Formula	Space group	System	Method	Result	lab value
BeZn₃S₄	P4̄3m	-	r2SCAN+D4	static k value 8.2	-
Al₃BN₂P₂	P4̄m2	-	DFT-PBEsol	heat of formation -0.77 eV atom⁻¹	-
gallium(III) arsenide (GaAs)	P4₂/mnm	ε_biax = +2.4% in the (001) plane	hybrid DFT (HSE06)	unit-cell edge length a 7.109 Å; unit-cell edge length c 3.976 Å; calculated density 4.782 g/cm³; ⟨dNN⟩ 2.465 Å; shortest center-to-vertex distance in the Ga coordination polyhedron 2.465 Å; distance from gallium to the furthest atom in its first coordination sphere 2.524 Å	unstrained GaAs (cubic, F-43m): density 5307 kg/m³, or 5.307 g/cm³ (single crystal)
scheelite LuNbO4	I41/a	-0.5% biaxial strain in the (001) plane	DFT-PBEsol	atomic volume 11.6 Å^3/atom	-
LiYI₄	C2/m	-	PET-MAD-S 1.6+D3(BJ) (machine-learned potential)	isotropic shear modulus μ (Hill approximation) 8.41 GPa; modulus of elasticity (Hill average) 20.98 GPa; isotropic Poisson ratio (VRH) 0.247	-
hexagonal iron monogermanide	P6/mmm	-3.6% axial strain in the [11̄00] direction	hybrid DFT (HSE06)	calculated bandgap energy 0.00 eV	unstrained FeGe (hexagonal kagome (CoSn type), P6/mmm): band gap 0 eV (metallic, no gap)
magnesium boronitride (Mg₃BN₃)	P6₃/mmc	ε_biax = -1.5% in the (0001) plane	r2SCANh	atomic volume 12.0 Å^3/atom	unstrained Mg3BN3 (P63/mmc): volume 12.46 Å³/atom (diffraction)
InTl2	I4/mmm	-	SevenNet-l3i5 (machine-learned potential)	atomic volume 30.3 Å^3/atom	-